Computed values

compound & symmetry & method & volume [Å³ per atom] & measured \\
\hline
cubic Cs$_2$BaPuO$_6$ & Fm-3m & DFT-r2SCAN & 19.7 & - \\
cubic nickel(II) oxide & - & r2SCAN+U & 9.2 & volume 9.11 Å³/atom (diffraction) \\
tetragonal Cs$_4$PbMnSe$_4$ & I-4 & DFT-PBE & 39.4 & - \\
Cs3CoO3(O2) & P-1 & r2SCAN+U & 22.3 & - \\
orthorhombic ordered Sn$_{0.5}$Ge$_{0.5}$Se & Pmc2$_1$ & r2SCAN+rVV10 & 25.3 & - \\
Ta3B4C & R-3m & DFT-r2SCAN & 9.6 & - \\
tetragonal beryllium phosphide & P4$_2$/nmc & r2SCAN+rVV10 & 13.2 & - \\
rhombohedral Hf$_2$Ni$_8$Be$_9$ & R-3m & DFT-r2SCAN & 10.1 & - \\
rhombohedral Tl$_2$Mn$_3$F$_{12}$ & R-3m & r2SCAN+U & 15.1 & - \\
triclinic IrXeF$_7$ & P1 & r2SCAN+D4 & 17.1 & - \\
cubic Tl$_6$VI$_8$ & Fm-3m & r2SCAN+U+rVV10 & 43.4 & - \\
gamma''-NbNi$_3$ & - & DFT-PBE & 12.4 & volume 12.14 Å³/atom (diffraction) \\
monoclinic PbLuO$_2$Cl & P2$_1$/m & DFT-HSE06 & 19.6 & - \\
cubic LiCaSb & F-43m & r2SCAN+rVV10 & 29.5 & - \\
monoclinic copper diphosphide & P2$_1$/c & DFT-PBE & 16.3 & volume 16.14 Å³/atom (diffraction) \\
triclinic AgMoO$_2$F$_4$ & P-1 & r2SCAN+U & 14.6 & - \\
monoclinic Na$_2$NiIO$_6$ & P2$_1$/c & r2SCAN+U & 11.0 & - \\
V2N & Pnnm & DFT-PBE & 10.5 & - \\
ScMn6GaSn5 & P6mm & DFT-r2SCAN & 18.7 & - \\
monoclinic Sr$_9$FeO$_{10}$ & P2$_1$/m & r2SCAN+U & 17.0 & - \\
orthorhombic NiBeB & Cmcm & DFT-PBE & 8.1 & - \\
hexagonal NaCu$_2$W$_2$Cl$_9$ & P-6 & DFT-r2SCAN & 23.3 & - \\
tetragonal CsLi$_2$NbS$_4$ & I-42m & DFT-r2SCAN & 26.4 & - \\
triclinic (N$_2$H$_4$)(Se$_2$Br$_2$)$_2$ & P-1 & DFT-r2SCAN & 23.2 & - \\